Calculated properties

* Cs2PuBrCl5 [Cm]: PBEsol bulk modulus 12 GPa
* tetragonal YSc$_{2}$InN [No. 123]: r2SCAN cell volume per atom 19 Å³ per atom
* tetragonal TaPt [No. 129]: LDA (remark: without LO-TO splitting) highest phonon wavenumber at q = 0 (without LO–TO splitting) 183 1/cm
* monoclinic ordered HgGaS$_{1.5}$Se$_{0.5}$ [No. 8], at the lattice parameters of In$_{2}$Ga$_{2}$S$_{3}$Se: rVV10 frequency of the lowest Γ-point optical mode (negative values denote imaginary frequencies) 25.82 1/cm
* monoclinic Ag$_{4}$ZrTe$_{3}$S [No. 8]: LDA (remark: doubtful: it includes the strain energy of another functional's geometry) formation energy per atom -0.3 eV atom⁻¹
* hexagonal ordered Mg$_{0.75}$Cd$_{0.25}$O [No. 187]: PBEsol calculated energy band gap 1.6 eV
* orthorhombic YAg [No. 63]: HSE06 D(E) averaged from about 0.2 eV below to about 0.2 eV above E$_{F}$ 0.661 states/eV per atom, average Fermi velocity 3.732 10⁵ m/s, G$_{VRH}$ 14.01 GPa, E$_{Hill}$ 39.05 GPa, Poisson's ratio from the Hill-averaged bulk and shear moduli 0.394, longitudinal wave speed c$_{L}$ in a polycrystal 3.492 km s⁻¹
* Pd4Au3Al [I4/mmm]: r2SCAN D(E) averaged from about 0.2 eV below to about 0.2 eV above E$_{F}$ 0.191 states/eV per atom
* tetragonal Ti$_{2}$Pt$_{2}$NiCuAl$_{2}$ [No. 115]: r2SCAN cell volume per atom 14 Å³ per atom
* LiLaS2 [P-3m1], on the lattice of LiYS2: SCAN0 calculated energy band gap 3.4 eV
* orthorhombic tantala (Ta$_{2}$O$_{5}$) [No. 65]: HSE06 cell volume per atom 14 Å³ per atom; vs observed: Ta2O5 (Pmmm): volume 12.73 Å³/atom (diffraction)
* Na2Pd3O4 [Immm], -1% uniaxial strain along [001]: DD-RSH-CAM calculated direct band gap 2.885 eV